Simulation summary

SnGeC14 (#111)
functional: GGA-PBE
remark: doubtful
me*: 0.46 m_e

Cd2Zn3O5 (#160)
functional: LAK
remark: doubtful: it includes the strain energy of another functional's geometry
ΔEf: -1.55 eV per atom

SrAgFeO3 (#10)
functional: GGA-PBE
total magnetic moment per atom: 0.50 μ_B/atom

Ba10InAl10Sn (Pmm2)
functional: r²SCAN
ΔEf: -0.40 eV per atom

GeSi3C4 (Cm), +2% biaxial strain in the (001) plane
functional: GGA-PBE
unit-cell edge length a: 10.08 Å
b-axis length: 2.920 Å
unit cell dimension c: 6.658 Å
ρ: 3.624 g cm⁻³
mean nearest-neighbour distance: 1.820 Å
minimum first-shell coordination distance d_min of C: 1.521 Å

RbLiTa2O6 (#25), uniaxial ε_[100] = +2%, ε⊥ = 0
functional: GGA-PBE
me*: 0.49 m_e

ScSbSeTe2 (R3m)
functional: PET-OMat-S (machine-learned potential)
remark: doubtful: it includes the strain energy of another functional's geometry
ΔEf: -0.76 eV per atom

Ba2YGaTe5 (Cmc21)
functional: HSE06@PBE
calculated Eg^dir: 0.923 eV
measured: band gap 1.08 eV (powder, diffuse reflectance)

HfSeTe (#10), [100] axis strained uniaxially by -1.2%
functional: vdW-DF-cx
cell volume per atom: 26.8 A^3/atom

ZrTi3Si4 (#47)
functional: LAK
average DOS within approximately ±0.2 eV of the Fermi level: 0.495 states/eV per atom

YGaAl4N6 (#8), (100) biaxial strain, ε = +4.5%
functional: MACE-MPA-0 (machine-learned potential)
cell volume per atom: 12.5 A^3/atom

MoFeGa (#107), [001] axis strained uniaxially by +3.6%
functional: AM05
remark: doubtful
calculated band gap Eg: 0.00 eV